DFT results

PET-OMat-S (machine-learned potential) predicts that TlKTeCl$_{6}$ (No. 166) (2/2 superlattice) has a V/N of 31.1 Å3/atom. RPBE gives WMoCo3Ni3 (P-6m2) (1 + 1 superlattice) a V/N of 12.0 Å3/atom. GGA-PBE predicts that CdHg2Zn3Se3S3 (Cm) (1 + 1 superlattice) has a V/N of 25.0 Å3/atom. DFT-LDA predicts that ordered In$_{0.5}$Ga$_{0.5}$P (No. 26) (1/1 superlattice) has a V/N of 22.2 Å3/atom. DFT-LDA predicts that TiHfSe$_{2}$S$_{2}$ (No. 156) has a V/N of 20.5 Å3/atom. DFT-LDA gives In2AlGaP2As2 (Pm) (3 + 3 superlattice) a V/N of 23.8 Å3/atom. PBE+D3(BJ) predicts that Pt$_{4}$S$_{3}$Se$_{4}$Te (No. 156) has a V/N of 19.8 Å3/atom. EAM (force field) gives Ni$_{4}$PtPdFe$_{2}$ (No. 25) (1/1 superlattice) a V/N of 11.9 Å3/atom. GFN1-xTB (tight binding) gives GeSi$_{2}$ (No. 141) a V/N of 22.8 Å3/atom. r2SCAN meta-GGA predicts that BiAg$_{2}$Li$_{4}$Sb (No. 115) (2/2 superlattice) has a V/N of 18.7 Å3/atom. GGA-PBE gives NbTaSrLi$_{2}$O$_{7}$ (No. 123) (2/2 superlattice) a V/N of 12.1 Å3/atom. GFN1-xTB (tight binding) predicts that orthorhombic Ga2AlInP4 (#16) (3 + 3 superlattice) has a V/N of 22.9 Å3/atom. GGA-PBEsol predicts that YRbF$_{4}$ (No. 166) has a V/N of 16.7 Å3/atom. GGA-PBEsol predicts that ordered Hf$_{0.5}$Ti$_{0.5}$O$_{2}$ (No. 65) (1/1 superlattice) has a V/N of 11.3 Å3/atom. PET-OMat-S (machine-learned potential) predicts that PtPdGeSi (No. 31) (2/2 superlattice) has a V/N of 16.0 Å3/atom. RPBE gives B2 rubidium chloride a V/N of 35.0 Å3/atom. In the lab, RbCl (Fm-3m) shows a volume of 35.60 Å³/atom (diffraction). rVV10 gives ordered PbS$_{0.5}$Se$_{0.5}$ (No. 31) a V/N of 28.9 Å3/atom. PBEsol+D3 predicts that HgZnSeS (R3m) (2 + 2 superlattice) has a V/N of 23.7 Å3/atom. GGA-PBEsol gives CoPtNi4Cu2 (P3m1) (2 + 2 superlattice) a V/N of 11.5 Å3/atom. GGA-PBE predicts that ordered Mg$_{0.5}$Zn$_{0.5}$Te (No. 115) has a V/N of 32.5 Å3/atom. MACE-MPA-0 (machine-learned potential) gives Ag2AlInTe4 (I-4) (1 + 1 superlattice) a V/N of 33.3 Å3/atom. GGA-PBE gives ordered Ba$_{0.5}$Sr$_{0.5}$F$_{2}$ (No. 123) (1/1 superlattice) a V/N of 18.6 Å3/atom. PET-OMat-S (machine-learned potential) predicts that HfBiZn (Pmmn) (2 + 2 superlattice) has a V/N of 24.6 Å3/atom. r2SCAN+D4 gives HgZnCd$_{2}$S$_{2}$Se$_{2}$ (No. 160) (1/1 superlattice) a V/N of 25.5 Å3/atom. SevenNet-0+D3(BJ) (machine-learned potential) gives wurtzite GaAs (P63mc) a V/N of 22.9 Å3/atom. When GaAs (F-43m) is measured, the volume is 22.59 Å³/atom (diffraction). SevenNet-0 (machine-learned potential) predicts that AlIrY (No. 74) has a V/N of 18.5 Å3/atom. GGA-PBE gives YAgTe$_{2}$ (No. 122) a V/N of 38.1 Å3/atom. GGA-PBEsol gives 1T-NiTe2 (P-3m1) a V/N of 21.8 Å3/atom. Experimentally, it has a volume of 22.94 Å³/atom (diffraction). GGA-PBEsol gives ZnCdSeTe (No. 156) a V/N of 27.9 Å3/atom. SevenNet-0 (machine-learned potential) gives NiPtFe2 (P4/mmm) (2 + 2 superlattice) a V/N of 12.6 Å3/atom. PBE+D3(BJ) gives monoclinic Sn2TeSSe2 (#10) (2 + 2 superlattice) a V/N of 26.1 Å3/atom. PET-OMat-S (machine-learned potential) predicts that InTlCu$_{2}$S$_{4}$ (No. 82) has a V/N of 22.3 Å3/atom.